Computed values

PdPtSi2 (space group P4mm) (-1% uniaxial strain along [100]) was studied in HSE03, where its density of states within about 0.2 eV of the Fermi energy equals 0.150 states/eV per atom, its ⟨vF⟩ equals 8.738 10⁵ m/s, its E_strained − E_unstrained equals 0.115 meV per atom and its uniaxial stress (tension positive) equals -0.429 GPa.
Within vdW-DF3-opt1, hexagonal WSi2 (space group P6222) (+2% uniaxial strain along [0001]) (remark: doubtful: the gap is so narrow that the bands may be crossed or inverted) is found to have a calculated lowest direct band-gap energy E_dir of 0.642 eV.
Within WC, ScCrC2 (space group P4/nmm) is found to have a cell volume per atom of 10.2 Å³ per atom.
Within vdW-DF-C09, GeBi2Te4 (space group R-3m) (+2% (10-10) biaxial strain) is found to have a calculated lowest direct band-gap energy E_dir of 0.470 eV. When unstrained GeBi2Te4 (trigonal, R-3m) is measured, the band gap is 0.19 eV.
the Ta-Al-Co-Mo compound TaAlCo4Mo2 (space group P-4m2) was studied in r2SCAN meta-GGA (remark: doubtful: the average over energy may be far from the value at the Fermi level itself, and can even change the other way), where its density of states within about 0.2 eV of the Fermi energy equals 0.365 states/eV per atom.
Within r2SCAN meta-GGA, V5CoGe2 (space group P-4m2) (on the lattice of V5CoSi2) is found to have an avg. NN distance rNN of 2.372 angstrom and an average nearest-neighbor distance at the 12-coordinate Ge site of 2.581 angstrom.
Within vdW-DF-cx, the Au-Ag compound Au2Ag3 (space group R-3m) (remark: doubtful: it includes the strain energy of another functional's geometry) is found to have a ΔEf of -0.03 eV per atom.
ordered In0.25Al0.375Ga0.375P0.75Sb0.25 (space group Cm) was studied in HSE06 hybrid DFT, where its calculated lowest direct band-gap energy E_dir equals 0.602 eV.
Sr2Ge3Se8 (space group C2/m) (at 1 GPa) was studied in PET-OMAD-S (machine-learned potential), where its cell volume per atom equals 25.6 Å³ per atom.
InGaPAs (space group Pmm2) (+0.8% biaxial strain in the (001) plane) was studied in HSE06 hybrid DFT, where its calculated bandgap energy equals 1.09 eV.
Within HSE06 hybrid DFT, BaVO2H (space group P4/mmm) is found to have a largest local magnetic moment (spin contribution) of 1.791 Bohr magnetons.
iron cobalt silicide (FeCoSi) (space group Pnma) (at 2.5 GPa) was studied in DFT (PBEsol), where its lattice parameter along the a axis equals 4.804 angstrom, its b lattice parameter equals 3.663 angstrom, its cell parameter along the c axis equals 6.966 angstrom, its volumetric mass density equals 7.741 g/cc, its avg. NN distance rNN equals 2.278 angstrom and its minimum first-shell distance around Si equals 2.265 angstrom. As measured, FeCoSi (Pnma) has a = 4.942, b = 3.776, c = 7.172 Å (powder, Guinier X-ray diffraction, on the paper's own axes).
Within PET-OMat-S (machine-learned potential), Tl2TeCl4Br2 (space group I4/mmm) is found to have a cell volume per atom of 32.7 Å³ per atom.
lutetium carbide (Lu3C2) (space group P-3m1) was studied in HSE06 hybrid DFT, where its density of states within about 0.2 eV of the Fermi energy equals 0.241 states/eV per atom, its shear modulus (VRH average) equals 32.35 GPa, its Young's modulus E in the Hill approximation equals 82.60 GPa, its elastic constant C11 equals 195.2 GPa, its elastic constant C12 equals 47.11 GPa and its elastic constant C13 equals 13.59 GPa.
the Cr-Co compound CrCo8 (space group I4/mmm) was studied in SevenNet-0 (machine-learned potential), where its B0 equals 123 GPa.
Within optB88-vdW, ZrSi4C5 (space group R3m) is found to have a calculated bandgap energy of 0.74 eV.
Within DFT (PBEsol), LuAlB2O6 (space group R-3) is found to have a θD^el of 636.9 K.
tin oxide (SnO2) (space group I-42d) was studied in GAM, where its B0 equals 17 GPa. When SnO2 (cassiterite (rutile structure), P42/mnm) is measured, the bulk modulus is 212.3 GPa (298 K, adiabatic).
Within r2SCAN meta-GGA, Ni9BiSb2O3 (space group P-3m1) (+1.2% shear strain between [0001] and [1-100]) is found to have a density of states within about 0.4 eV of the Fermi energy of 0.676 states/eV per atom, an E_strained − E_unstrained of 0.162 meV per atom and a shearing stress (τ) of 0.331 GPa.
Within PET-OMat-S (machine-learned potential), ZnAsP (space group I2_12_12_1) is found to have a B0 of 48 GPa.
ZrSnPt2Se8 (space group Pm) was studied in HSE06 hybrid DFT (remark: doubtful: it includes the strain energy of another functional's geometry), where its energy difference ΔE with respect to the P2/m ordered configuration equals -26.45 meV per atom.
Sr2CoO3Cl (space group P4/nmm) (treated as non-magnetic) was studied in DFT (PBEsol), where its density of states within about 0.4 eV of the Fermi energy equals 0.510 states/eV per atom and its E − E(FM start) equals -26.03 meV per Co atom.
Within PET-MAD-S 1.6 (machine-learned potential), ordered Sc0.125Al0.75Ga0.125N (space group P3m1) is found to have a shear modulus (VRH average) of 94.28 GPa, a Young's modulus E in the Hill approximation of 242.1 GPa, an elastic constant C11 of 348.9 GPa, an elastic constant C12 of 118.4 GPa, an elastic constant C13 of 101.5 GPa and an elastic constant C33 of 342.6 GPa.
Zr8Fe3Pt (space group C222) was studied in DFT (PBEsol), where its ΔEf equals -0.32 eV per atom.
ordered Cd2Mn3Te0.5S1.5Se3 (space group Pm) (ferromagnetic order) was studied in r2SCAN meta-GGA, where its lattice parameter along the a axis equals 7.316 angstrom, its b lattice parameter equals 4.228 angstrom, its cell parameter along the c axis equals 17.31 angstrom, its volumetric mass density equals 4.626 g/cc, its avg. NN distance rNN equals 2.525 angstrom and its lattice parameter β (conventional cell) equals 97.96 °.
Be2Cd3SSe4 (space group I-4m2) (+3% (001) biaxial strain) was studied in DFT (PBEsol), where its hole eff. mass (directional harmonic avg.) equals 0.281 m0, its E_strained − E_unstrained equals 7.846 meV per atom and its mean in-plane stress σ∥ (positive = tensile) equals 1.895 GPa.
the Cu-W compound CuW3 (space group Immm) (with the lattice vectors of TiW3) was studied in r2SCAN meta-GGA, where its density of states within about 0.2 eV of the Fermi energy equals 0.718 states/eV per atom and its ⟨vF⟩ equals 3.762 10⁵ m/s.
Within HSE06 hybrid DFT, orthorhombic GeS (space group Pnma) is found to have a strong-absorption edge at α = 10 × 10⁴ cm⁻¹ of 2.572 eV, a power reflection coefficient at 589 nm of 32.88 %, an index of refraction at 589 nm of 3.688, an index of refraction at 193 nm of 2.118 and an optical constant k at λ = 193 nm of 2.755. In experiments on it, the refractive index is 3.267 (at 589 nm).
calcium scandium antimonide (CaScSb2) (space group I4/mmm) was studied in DFT (PBEsol), where its cell volume per atom equals 27.0 Å³ per atom.
sodium iron phosphide (NaFeP) (space group P4/nmm) was studied in r2SCAN-L, where its ΔEf equals -0.48 eV per atom.
WReSeTe3 (space group P3m1) was studied in rev-vdW-DF2, where its cell volume per atom equals 23.9 Å³ per atom.
Within DFT (PBEsol), stannite Cu2HgGeS4 (space group I-42m) (+2% biaxial strain in the (100) plane) is found to have a cell volume per atom of 19.9 Å³ per atom. Experiment gives unstrained Cu2HgGeS4 (I-42m) a volume of 19.84 Å³/atom (diffraction).